First-principles data

r2SCAN+D4 gives Zr2(OH)2C (R-3m) a V/N of 10.3 Å³/atom. r2SCAN gives Sc7In2B10Bi (P3m1, no. 156) a V/N of 13.6 Å³/atom. r2SCAN gives CsTb7Ni4Cu12Si14Sb2 (P4mm, no. 99) a V/N of 16.9 Å³/atom. r2SCAN+rVV10 predicts that Co2SbTe (P-6m2, no. 187) has a V/N of 18.1 Å³/atom. r2SCAN gives HfZn16 intermetallic (Cmcm, no. 63) a V/N of 14.8 Å³/atom. r2SCAN+rVV10 gives Ag12Cd6Sn4MoSiTe12Se12 (C2, no. 5) a V/N of 29.7 Å³/atom. r2SCAN predicts that iron arsenide (FeAs3) (Im-3, no. 204) has a V/N of 17.9 Å³/atom. r2SCAN predicts that CaGa2SiO6 (P-1) has a V/N of 11.2 Å³/atom. r2SCAN predicts that TiMnFe4Si2 (P4/mmm) has a V/N of 11.0 Å³/atom. r2SCAN gives Ba3O(TeO3)2 (C2/c, no. 15) a V/N of 21.2 Å³/atom. r2SCAN+U predicts that sodium calcium manganese oxide (NaCa3Mn8O16) (Pm, no. 6) has a V/N of 10.7 Å³/atom. LDA predicts that tungsten rhenium aluminum germanide (WReAl2Ge2) (P4mm, no. 99) has a V/N of 14.2 Å³/atom. r2SCAN predicts that Sr2CdWO6 (P21/c) has a V/N of 13.7 Å³/atom. r2SCAN gives Li3Co4Al5 intermetallic (P4/mmm, no. 123) a V/N of 13.3 Å³/atom. r2SCAN+D4 predicts that Li6AlTa24Se49 (Cm) has a V/N of 25.8 Å³/atom. r2SCAN predicts that Ti7TaAu8 intermetallic (P4mm, no. 99) has a V/N of 16.9 Å³/atom. r2SCAN+rVV10 predicts that CsSr5N10 (P4/mmm) has a V/N of 17.7 Å³/atom. r2SCANh gives strontium palladium oxide (SrPd3O4) (Pm-3n, no. 223) a V/N of 12.3 Å³/atom. In the lab, it shows a volume of 12.36 Å³/atom (diffraction). r2SCAN gives Cs8Zn11GeS16 (P1) a V/N of 26.3 Å³/atom. r2SCAN predicts that NiBe3 intermetallic (Immm, no. 71) has a V/N of 8.3 Å³/atom. r2SCAN predicts that alpha-Al4SiC4 has a V/N of 11.2 Å³/atom. In the lab, Al4SiC4 (P63mc) shows a volume of 11.20 Å³/atom (298 K, diffraction). HSE06 gives strontium calcium titanium oxide (SrCaTiO4) (Pbcm, no. 57) a V/N of 12.9 Å³/atom. r2SCAN predicts that Li4Mg24Zn8Hf3O40 (P1, no. 1) has a V/N of 9.7 Å³/atom. r2SCAN gives potassium scandium arsenide (K3ScAs2) (Ibam, no. 72) a V/N of 33.9 Å³/atom. r2SCAN predicts that gadolinium silver vanadium fluoride (GdAg7V8F48) (C2/m, no. 12) has a V/N of 15.3 Å³/atom. r2SCAN predicts that Tm2YCo intermetallic (Pnma, no. 62) has a V/N of 24.6 Å³/atom. PBEsol predicts that NiGaSn intermetallic (R-3m, no. 166) has a V/N of 17.1 Å³/atom. r2SCAN predicts that Be8PbGe7P16 (P-4, no. 81) has a V/N of 17.9 Å³/atom. r2SCAN+rVV10 gives ZnIn2Se4 (zinc indium selenide) (Fd-3m, no. 227) a V/N of 24.5 Å³/atom. As measured, ZnIn2Se4 (I-4) has a volume of 26.60 Å³/atom (diffraction). r2SCAN gives hafnium nitride (Hf22N23) (P-3m1, no. 164) a V/N of 12.0 Å³/atom. r2SCAN predicts that barium lanthanum vanadium oxide (BaLa2V2O7) (I4/mmm, no. 139) has a V/N of 13.3 Å³/atom. r2SCAN+rVV10 predicts that SnMoO4F2 (P-1, no. 2) has a V/N of 13.9 Å³/atom.